| Compound | Space group | Case | Theory | Remark | Calculated band-gap energy [eV] | measured |
|---|---|---|---|---|---|---|
| ScMoO₄F | C2/m | (110) face, film thickness 10.5 Å | r²SCAN | - | 4.02 | - |
| KAsF₆ (potassium hexafluoroarsenate) | R3̄m | (112̄0) face, film thickness 3.7 Å | HISS | - | 9.80 | - |
| Pt₃Pd₂Zn₄ | P3̄m1 | (112̄0) face, film thickness 8.5 Å | HSE06 | - | 0.00 | - |
| RbK₂I₃ | P3̄m1 | (101̄0) face, film thickness 13.1 Å | HSE06 | - | 3.52 | - |
| Sr₈SnPbO₁₂ | R3̄ | - | HSE06 | - | 3.75 | - |
| La₅CS₄ | I4/m | (110) face, film thickness 19.3 Å | HSE06 | - | 0.00 | - |
| In₂Al₂P₃As | Cm | - | r²SCAN | - | 1.28 | - |
| Si₃Ge₅ | Amm2 | - | GFN1-xTB (tight binding) | - | 0.00 | - |
| La₂Cu₃Ga₆ | P6̄2m | (101̄0) face, film thickness 19.7 Å | PBEsol | - | 0.00 | - |
| PbS (lead(II) sulfide) | P6₃/mmc | (112̄0) face, film thickness 10.2 Å | PBEsol | - | 0.00 | bulk PbS (Fm-3m): band gap = 0.41 eV (bulk) |
| Nb₂Ru | P3̄m1 | - | HSE06 | - | 0.00 | - |
| Ag₂S₃ | Fdd2 | (100) face, film thickness 6.0 Å | HSE06 | - | 1.77 | - |
| VMo | Pm3̄m | - | HISS+SOC | - | 0.00 | - |
| Hf₄C₂AsSe | P6̄m2 | (112̄0) face, film thickness 8.5 Å | HSE06 | - | 0.00 | - |
| HfPtPd₂ | I4/mmm | (100) face, film thickness 9.9 Å | HSE12s | - | 0.00 | - |
| YNiIn₂ | Cmcm | (001) face, film thickness 3.6 Å | HSE06 | - | 0.00 | - |
| KRhSe₂ | P3̄m1 | (101̄0) face, film thickness 9.9 Å | HISS+SOC | - | 1.56 | - |
| Sn3SiGe2N8 | Cm | - | r²SCAN | - | 1.13 | - |
| MoRhP | Pnma | (010) face, film thickness 5.8 Å | PBEsol | - | 0.00 | - |
| BaHo₂PdO₅ | P4/mbm | - | MS-B86bl | - | 1.95 | - |
| Co₄ZnAl₅ | P4/mmm | - | r²SCAN | - | 0.00 | - |
| ZrTi6Ge4 | R-3m | (0001) surface, 21.1 Å film | WC | - | 0.00 | - |
| ZnAl₃ | C2/m | (010) face, film thickness 8.4 Å | HSE06 | - | 0.00 | - |
| BaCaPt₂Ga₂ | C2/m | - | GAM | - | 0.00 | - |
| GeSe | R-3m | - | WC | - | 0.00 | GeSe (orthorhombic): band gap = 1.2 eV (approximate value) |
| MgCd₂SSe₂ | Cmc2₁ | - | HSE06 | - | 2.40 | - |
| CrPd₄ | I4/m | - | HSE06 | not the ground state | 0.00 | - |
| CoBr2 | P-3m1 | sheet, 4 layers | HSE12 | - | 4.23 | CoBr2 (P-3m1): band gap = 3.0 eV (film, 1 layer, scanning tunnelling spectroscopy) |
| Ni₃Sn₂In | Cmcm | - | PBEsol+DMFT | - | 0.00 | - |
| ScTi₃ | Cmcm | - | r²SCAN | - | 0.00 | - |
| TlFeSe₂ | C2/m | (100) face, film thickness 10.3 Å | HSE06 | not the ground state; doubtful | 0.00 | bulk TlFeSe2 (C2/m): band gap = 0.68 eV (electrical conductivity vs temperature) |
| Al6AsSb5 | C2 | (100) surface, 12.9 Å film | LDA | - | 0.68 | - |